Calculated properties

GGA-PBEsol gives trigonal In<sub>2</sub>Al<sub>4</sub>N<sub>3</sub>P<sub>3</sub> (P3m1, trigonal) a mean atomic volume of 17 Å³/atom.
HSE predicts that Y2Pt3RhAl2 (P3m1) (remark: doubtful: it includes the strain energy of another functional's geometry) has a formation energy of -1.3 eV atom⁻¹.
PET-OMat-S (machine-learned potential) gives orthorhombic MgVO<sub>3</sub> (Cmcm, orthorhombic) a lowest q = 0 optical phonon frequency ν<sub>opt</sub> (minus sign if imaginary) of 91.44 cm^-1.
GGA-PBEsol gives monoclinic InGa<sub>2</sub>As<sub>2</sub>Sb (Cm, monoclinic) (remark: doubtful: it relaxed to a cell whose proportions differ from the given one's by over 8%) a mean atomic volume of 26 Å³/atom.
r²SCAN gives monoclinic Pd<sub>2</sub>CuZn (C2/m, monoclinic) a mean atomic volume of 14 Å³/atom.
GGA-PBEsol predicts that HfZrO4 (I-4m2) (at 5 GPa) (remark: without LO-TO splitting) has a highest-frequency Γ mode without LO–TO splitting of 664 cm^-1.
sX-LDA predicts that BiAsSe3 (R3m) (at 3 GPa) has a mean atomic volume of 23 Å³/atom.
GGA-PBEsol gives rhombohedral BaSr<sub>8</sub>As<sub>6</sub> (R-3, rhombohedral) a mean atomic volume of 32 Å³/atom.
GGA-PBEsol gives monoclinic KNO<sub>2</sub> (C2, monoclinic) a Debye temperature (elastic) of 205.9 K.
r2SCAN50 gives orthorhombic Hf<sub>2</sub>PbSiO<sub>8</sub> (Cmm2, orthorhombic) (at the lattice parameters of Hf<sub>2</sub>SnSiO<sub>8</sub>) a theoretical E<sub>g</sub> of 6.8 eV.
MS2 predicts that rhombohedral Ti<sub>2</sub>AlC (R-3m, rhombohedral) has a mean atomic volume of 14 Å³/atom.
GGA-PBEsol predicts that Rh3In4 (R-3m) has a DOS within ~0.2 eV of E<sub>F</sub> of 0.502 states/eV per atom, a modulus of rigidity (Hill average) of 54.72 GPa, a Young's modulus E in the Hill approximation of 145.4 GPa, a C11 of 225.7 GPa, a C12 of 111.8 GPa and a C13 of 93.44 GPa.
PET-OMat-S (machine-learned potential) predicts that rhombohedral PtCoO<sub>2</sub> (R-3m, rhombohedral) has a lowest q = 0 optical phonon frequency ν<sub>opt</sub> (minus sign if imaginary) of 156.3 cm^-1.
r2SCAN+rVV10 predicts that hexagonal FeGe (-3.6% uniaxial strain parallel to [1-100]) has a net magnetic moment μ of 1.1 μ_B/atom. Experiment gives unstrained FeGe (cubic B20, P213) a saturation moment per atom of 0.5 μB.
SevenNet-0 (machine-learned potential) predicts that Pb4Cd2Se3S3 (C2) has a formation energy of -0.5 eV atom⁻¹.
SevenNet-l3i5 (machine-learned potential) predicts that orthorhombic CdPb<sub>2</sub>Sn<sub>2</sub>Te<sub>5</sub> (Imm2, orthorhombic) has a mean atomic volume of 33 Å³/atom.
HSE predicts that rhombohedral Pb<sub>2</sub>LaTaO<sub>6</sub> (R-3, rhombohedral) has a lowest q = 0 optical phonon frequency ν<sub>opt</sub> (minus sign if imaginary) of 32.51 cm^-1.
r2SCAN+SOC predicts that triclinic Sr<sub>2</sub>Al<sub>2</sub>Si<sub>2</sub>PN<sub>5</sub> (P1, triclinic) has a formation energy of -1.2 eV atom⁻¹.
GGA-PBEsol predicts that rhombohedral Pb<sub>3</sub>CdS<sub>2</sub>Se<sub>2</sub> (R3m, rhombohedral) ([11-20]–[1-100] shear strain: +3.6%) (remark: without LO-TO splitting) has a highest-frequency Γ mode without LO–TO splitting of 231 cm^-1.
HSE gives orthorhombic Ba<sub>3</sub>BrCl<sub>5</sub> (Amm2, orthorhombic) (remark: doubtful: it includes the strain energy of another functional's geometry) an energy of mixing ΔE<sub>mix</sub> (reference states: BaBr<sub>2</sub> and BaCl<sub>2</sub>, both in space group P-62m) of 17.20 meV/atom.
PET-OMat-S (machine-learned potential) predicts that Hg3TeS2 (C2) (on the lattice of Cd3TeS2) has a lowest q = 0 optical phonon frequency ν<sub>opt</sub> (minus sign if imaginary) of 25.12 cm^-1.
GGA-PBEsol predicts that rhombohedral Bi<sub>6</sub>WO<sub>12</sub> (R-3, rhombohedral) has an average high-frequency dielectric constant of 7.137, a n<sub>avg</sub> (long-wavelength limit, mean over directions) of 2.672 and a Δn (n<sub>e</sub> − n<sub>o</sub>) of -0.085.
mBEEF gives WC-type HfS ((11-20) biaxial strain, ε = -2.4%) a DOS within ~0.2 eV of E<sub>F</sub> of 0.056 states/eV per atom, a strain energy per atom of 18.67 meV/atom and an average in-plane stress (tensile positive) of -7.604 GPa.
SCAN gives trigonal Ru<sub>3</sub>TiAl<sub>2</sub> (P-3m1, trigonal) a theoretical E<sub>g</sub> of 0.0 eV.